Simulation summary

r2SCAN run on Fe2SnS4 (space group #65) finished: V/N = 20.9 A^3/atom
r2SCAN+rVV10 run on K4HfS4 (space group #114) finished: V/N = 30.2 A^3/atom
r2SCAN run on RbSO4F (space group #2) finished: V/N = 15.4 A^3/atom
r2SCAN+U+rVV10 run on Sr3Co2O5Br2 (space group Imm2) finished: V/N = 16.3 A^3/atom
r2SCAN run on LiCu2PS4 (space group #82), nonmagnetic calculation finished: V/N = 17.7 A^3/atom
r2SCAN run on CsZnGaS3 (space group #20) finished: V/N = 28.2 A^3/atom
r2SCAN run on cubic perovskite barium ruthenium trioxide finished: V/N = 12.9 A^3/atom [measured: BaRuO3 (R-3m): volume = 13.78 Å³/atom (diffraction)]
r2SCAN run on SrBC2I (space group #4) finished: V/N = 19.7 A^3/atom
r2SCAN+rVV10 run on CdMnGa4S8 (space group #81) finished: V/N = 21.9 A^3/atom
r2SCAN run on ScZrGe3 (space group #59) finished: V/N = 18.6 A^3/atom
r2SCAN run on Be2B2O5 (space group #15) finished: V/N = 9.4 A^3/atom
r2SCAN+U run on Cs4Co3O8 (space group #81) finished: V/N = 20.0 A^3/atom